First-principles data

formula; space group; case; functional; remark; result; experiment
AuLaSrSTe₂; Cmcm, #63; (001) biaxial strain, ε = +1.6%; r2SCAN+rVV10; -; volume per atom 29.5 Å3/atom; -
SrO2; Cmcm; -; OFR2; -; volume per atom 17.1 Å3/atom; SrO2 (I4/mmm): volume = 13.76 Å³/atom (diffraction)
CsHSe; P21/m; -; GGA-PBEsol; -; static ε_r 6.7; -
Sc₂Se₂O₆ClF; Pm, #6; -; GGA-PBEsol; -; compression modulus 43 GPa; -
CoRuVSi₃; R3m, #160; (0001) biaxial strain, ε = -1%; GGA-PBEsol; -; volume per atom 13.7 Å3/atom; -
Cu₃Au₂; I4/mmm, #139; -; r²SCAN; -; N(E) within ~0.2 eV of E_F 0.279 states/eV per atom; -
Au₃Sr₂Ge; R-3m, #166; -; PBEsol+SOC; -; theoretical bandgap energy 0.00 eV; -
K2SnBrI3; Immm; -; LDA; -; conduction-band effective mass 0.10 mₑ; -
VTe₂; P-6m2, #187; -; TPSS; -; largest atomic spin magnetic moment 1.009 Bohr magnetons; -
AuScBa₂O₄; P4/mmm, #123; -; r2SCAN+D3(BJ)-ATM; -; "lowest ω_opt(Γ) (< 0 if imaginary) 72.40 cm^-1; average electronic part of the relative permittivity 4.534; long-wavelength index of refraction (isotropic average) 2.129; Δn (n_e − n_o) 0.131"; -
Mo₉W₂Nb; Immm, #71; -; r²SCAN; -; average distance d_avg from W to the 8 nearest atoms 2.738 Å; -
Ni₃C; R-3c, #167; -; GGA-PBEsol; -; N(E) within ~0.2 eV of E_F 0.650 states/eV per atom; -
PdKRb₂Cl₂F₄; I4/m, #87; -; HSE; doubtful: the cell and its end members may not have kept one structure; Rb₂KPdF₆–Rb₂KPdCl₆ mixing energy (I4/m endmembers as reference) 17.73 meV/atom; -
BeCd₄SeTe₄; R3m, #160; -; PET-OMat-S (machine-learned potential); -; volume per atom 32.2 Å3/atom; -
chalcopyrite ZnGeP₂; -; (001) biaxial strain, ε = +1.2%; GW (G₀W₀@r2SCAN); -; theoretical bandgap energy 1.83 eV; unstrained ZnGeP2 (chalcopyrite, I-42d): band gap = 2.2 eV (298 K)
Hg₃PbTeSe₃; Cm, #8; -; r²SCAN; -; volume per atom 30.9 Å3/atom; -